Computed values

| formula | space group | case | method | remark | formation energy [eV per atom] | experiment |
|---|---|---|---|---|---|---|
| Nb3Fe8Zn | P3m1 | - | PET-OMat-S (machine-learned potential) | not the ground state | -0.12 | - |
| BaSiF6 | Fm-3m | - | r²SCAN | - | -3.76 | BaSiF6 (R-3m): formation enthalpy -677.42 kcal/mol |
| Pd6CoAl2 | Fmmm, No. 69 | - | MACE-MPA-0 (machine-learned potential) | not the ground state | -0.52 | - |
| SrPtAl2 | P21/m | - | r2SCAN+rVV10 | doubtful: it includes the strain energy of another functional's geometry | -0.87 | - |
| Ba4Zr3S10 | I4/mmm | - | r2SCAN+SOC | doubtful: it includes the strain energy of another functional's geometry | -2.19 | - |
| ScPdSb2 | P4/nmm | - | r²SCAN | - | -0.70 | - |
| Na2HgMnCl6 | R3, No. 146 | - | DFT-LDA | - | -1.32 | - |
| PdNi2CuIn2 | Cmmm, No. 65 | - | vdW-DF-C09 | doubtful: it includes the strain energy of another functional's geometry | 0.07 | - |
| magnesium metavanadate (MgV2O6) | P-31m, No. 162 | - | GGA-PBEsol | - | -2.44 | MgV2O6 (C2/m): formation enthalpy -2208.3 kJ/mol, or -2.5431 eV/atom (298 K) |
| C7H3F2N | P2_1/m, No. 11 | - | r2SCAN+D4 | - | -0.28 | - |
| Ru4Zn3Sn | I4/mmm, No. 139 | - | r2SCAN+rVV10 | - | 0.05 | - |
| NbMo2Pt2Si6 | Cm, No. 8 | - | HSE | - | -0.40 | - |
| Nb4GeC3 | P6_3/mmc, No. 194 | - | GGA-PBEsol | - | -0.65 | - |
| TiRuPtZn | F-43m, No. 216 | - | HSE | doubtful: it includes the strain energy of another functional's geometry | -0.86 | - |
| AgCu2PSe4 | P-42m, No. 111 | - | optB88-vdW | - | 0.16 | - |
| TiTa2W8 | C2/m, No. 12 | - | r²SCAN | - | -0.07 | - |
| Cu2SiSe3 | Cc, No. 9 | - | r²SCAN | - | -0.36 | - |
| Zr3ScS4 | Pm-3m, No. 221 | - | SevenNet-l3i5 (machine-learned potential) | - | -1.49 | - |
| TiMn4In | F-43m | - | GGA-PBEsol | - | -0.09 | - |
| Co6PdCu | Pmm2 | - | DFT-LDA | doubtful: it includes the strain energy of another functional's geometry | 0.08 | - |
| Ruddlesden–Popper potassium tetrafluoronickelate(II) | - | - | r²SCAN | not the ground state | -2.73 | - |
| Co4Ag | R-3m, No. 166 | - | r²SCAN | - | 0.21 | - |
| MgFeRh4Al2 | P4/mmm, No. 123 | - | GGA-PBEsol | - | -0.71 | - |
| Hf4Zr4CN | C2/m | - | r²SCAN | - | -0.63 | - |
| Hf2Co2SiGe3 | Amm2 | - | DFT-LDA | doubtful: it includes the strain energy of another functional's geometry | -0.44 | - |
| RhNi3Al4 | P4/mmm, No. 123 | - | GGA-PBEsol | - | -0.76 | - |
| Ga6NP4As | P3m1, No. 156 | - | r²SCAN | - | -0.38 | - |
| dilead molybdate (Pb2MoO5) | I4mm, No. 107 | - | HSE | - | -1.57 | Pb2MoO5 (C2/m): formation enthalpy -1274 kJ/mol, or -1.651 eV/atom (298.15 K, solution calorimetry) |
| Nb2HfO6 | C2/c | - | GGA-PBEsol | - | -2.89 | - |
| Zr3Co3Zn2Hg | Amm2 | Amm2 order with 50% unlike pairs | MACE-MPA-0 (machine-learned potential) | - | -0.27 | - |
| Li2ZnSnS4 | P-42c | - | GGA-PBEsol | - | -0.90 | - |
| Hf2V6SiGe3 | C2 | - | r²SCAN | - | -0.33 | - |